DFT results

formula & symmetry & case & lab value & functional & remark & result \\
\hline
GaNbN$_{2}$ (gallium niobium nitride) & P6$_{3}$/mmc & - & - & DFT (PBEsol) & - & formation energy per atom -0.71 eV per atom \\
RbCu$_{3}$O$_{2}$ (rubidium copper oxide) & P$\bar{3}$m1 & - & - & r2SCAN+U & - & density ρ 4.42 g/cm3; formation energy ΔE$_{cp}$ relative to the most competing phases 0 meV atom⁻¹ \\
CdGa18P18S & R3 & start: r²SCAN & - & GW (G0W0 from r2SCAN) & - & computed bandgap energy 2.42 eV \\
KLi11B2P2(PO4)4 & Imm2 & - & - & an independent-particle absorption spectrum (r2SCAN, shifted to HSE06's gap) & - & computed optical absorption edge minus bandgap 0.18 eV; Δn at 589 nm 0.388; RI at 589 nm 1.82 \\
Sr3NdGe4O12 & Im-3m & - & - & r2SCAN+rVV10 & 4f moments left out & total magnetic moment per atom 0.00 μB per atom \\
MgTiRuS$_{4}$ (magnesium titanium ruthenium sulfide) & Imma & - & - & DFT (r2SCAN) & - & formation energy per atom -1.16 eV per atom \\
NaZn$_{2}$InTe$_{4}$ (sodium zinc indium telluride) & I$\bar{4}$2m & - & - & hybrid DFT (HSE06) & - & total magnetic moment per atom 0.00 μB per atom \\
VOF & Pnma & temperature: 300 & - & Boltzmann equation in r2SCAN+U & without scattering by spins & Tr(κ$_{ph}$)/3 at 300 K from the phonon Boltzmann equation at the r2SCAN+U level 21.77 W/(m·K); lattice thermal conductivity along the least conductive direction at 300 K (r2SCAN+U) 14.4 W/(m·K); lattice thermal conductivity anisotropy κ$_{max}$/κ$_{min}$ at 300 K (r2SCAN+U) 2.5 \\
Nb3W & Cmme & - & - & r2SCAN, harmonic & - & softest optical mode frequency at the Γ point (r2SCAN, negative for an unstable mode) 36 1/cm; max. phonon frequency at q = 0 (r2SCAN, without NAC) 212 1/cm; lowest phonon frequency at cell-doubling wave vectors from r2SCAN (negative values denote imaginary modes) 13 1/cm; largest imaginary phonon frequency (r2SCAN, given as negative, 0 if none) 0 1/cm; r²SCAN maximum phonon frequency ω$_{max}$ 252 1/cm; average phonon frequency (r2SCAN) 159 1/cm \\
Ca$_{3}$Mg$_{2}$Cu$_{2}$Sb$_{4}$ (calcium magnesium copper antimonide) & P$\bar{3}$m1 & - & - & hybrid DFT (HSE06) & - & computed bandgap energy 0.64 eV \\
In4Se3 & Pnma & - & In4Se3 (Pnnm): band gap 0.65 eV, band gap 0.65 eV (approximate) & hybrid DFT (HSE06) & - & computed min. direct gap 1.32 eV; computed E$_{g}$ (with SOC) 1.24 eV \\
SiB$_{4}$P$_{3}$ & P$\bar{4}$3m & spin-orbit: if heavy & - & r2SCAN with the coupling to phonons & - & Sommerfeld constant from r2SCAN with any spin-orbit coupling correction included 7.86 mJ/(mol K²) \\
intermetallic SmReCo & Imma & (101)-oriented surface & - & DFT (r2SCAN) & - & surface formation energy 1.54 J/m^2 \\
Mo$_{2}$SiAs & P$\bar{6}$m2 & (10$\bar{1}$0)-oriented surface & - & DFT (r2SCAN) & - & surface formation energy 2.19 J/m^2 \\
Ca$_{2}$AsI & R$\bar{3}$m & - & - & AMSET (on r2SCAN's bands) & - & electron mobility (μ$_{e}$) in the PD 31.2 cm²/Vs; hole mobility in the photodiode 8.8 cm²/Vs \\
HfW$_{2}$O$_{8}$ (hafnium tungsten oxide) & C2/c & - & - & r2SCANh, of the electrons alone, at long wavelengths & - & n$_{max}$ − n$_{min}$ 0.131; refraction index 2.066 \\
Hf6TaN7 & R-3 & - & - & DFT (r2SCAN) & - & density ρ 13.99 g/cm3; formation energy ΔE$_{cp}$ relative to the most competing phases 79 meV atom⁻¹; atomisation energy per atom 7.45 eV per atom; electronic DOS g(E$_{F}$) 0.29 per eV per atom \\
intermetallic BaCuZn$_{12}$ & Fm$\bar{3}$c & - & - & DFT (r2SCAN) & - & total magnetic moment per atom 0.00 μB per atom \\
La$_{3}$AlO$_{6}$ (lanthanum aluminum oxide) & Cmc2$_{1}$ & - & - & Boltzmann equation in r2SCAN & - & wave-like tunneling fraction of the lattice thermal conductivity at 300 K from the Boltzmann transport equation with r2SCAN 12.50 %; ratio of maximum to minimum directional lattice thermal conductivity at 300 K from the Boltzmann transport equation with the r2SCAN functional 1.79; lattice thermal conductivity along the least conductive direction at 300 K (BTE, r2SCAN) 2.28 W/(m·K); mean fractional phonon linewidth at T = 300 K from r²SCAN Boltzmann transport calculations 2.52 %; direction-averaged lattice contribution to the thermal conductivity at 300 K from Boltzmann transport theory at the r2SCAN level 3.09 W/(m·K) \\
Li5MgZnAs3 & P63mc & - & - & DFT (r2SCAN) & - & volume 17.4 Å³/atom \\
Rb$_{3}$LiAg$_{2}$Si$_{3}$Te$_{9}$ & P2$_{1}$3 & - & - & r2SCAN+rVV10 & - & volume 36.8 Å³/atom \\
In$_{3}$AsS$_{3}$ & Cm & - & - & Boltzmann equation in r2SCAN+rVV10 & - & proportion of κ$_{lat}$ due to interband phonon tunnelling at 300 K (r2SCAN with vdW interactions) 3.00 %; ratio of maximum to minimum directional lattice thermal conductivity at 300 K from the Boltzmann transport equation with the r2SCAN functional 2.92; lattice thermal conductivity along the least conductive direction at 300 K (BTE, r2SCAN) 1.27 W/(m·K); mean relative phonon linewidth at 300 K (dispersion-corrected r2SCAN) 2.5 %; direction-averaged lattice contribution to the thermal conductivity at 300 K from Boltzmann transport theory at the r2SCAN level 2.48 W/(m·K) \\
Ni$_{2}$TeS$_{3}$ & P$\bar{3}$m1 & - & - & r2SCAN+rVV10 & - & formation energy per atom -0.32 eV per atom \\
cristobalite-like GeSe$_{2}$ & I$\bar{4}$2d & - & GeSe2 (P21/c): band gap 2.74 eV (at an unstated temperature) & hybrid DFT (HSE06) & - & computed min. direct gap 2.71 eV \\
Cr4CN3 & P-6m2 & - & - & DFT (r2SCAN) & - & volume 8.1 Å³/atom \\
Ti$_{7}$MnFe$_{16}$Si$_{8}$ (titanium manganese iron silicide) & R3m & - & - & DFT (r2SCAN) & - & total magnetic moment per atom 0.09 μB per atom \\
ZnGa$_{2}$SiAs$_{4}$ & I$\bar{4}$2m & carriers: electrons & - & a thermal average over PBEsol's bands (fitted to HSE06's, with spin-orbit coupling) & - & electron conductivity effective mass (HSE06) 0.162 mₑ \\
PbTi$_{2}$SnW$_{2}$O$_{12}$ & Pc & - & - & G0W0 from r2SCAN (with r2SCAN's spin-orbit coupling added) & - & computed min. direct gap (G0W0, incl. SOC) 3.12 eV; computed E$_{g}$,dir − E$_{g}$ (G0W0+SOC) 0.01 eV \\
TlCl$_{3}$ (thallium chloride) & Fddd & - & - & DFT (r2SCAN) & - & G-modulus 5 GPa; elastic modulus (E) 12 GPa \\
Pt$_{4}$PbGe$_{6}$P$_{6}$ & R$\bar{3}$ & (31$\bar{4}$2)-oriented surface & - & DFT (PBEsol) & - & workfunction 4.51 eV \\
red lead (Pb$_{3}$O$_{4}$) & - & - & - & strained cells' stresses (r2SCAN) & - & longitudinal modulus C$_{L}$ as entered in AMSET 61 GPa \\
Fe5IrB2 & Amm2 & (015) surface & - & DFT (r2SCAN) & - & surface formation energy 2.58 J/m^2 \\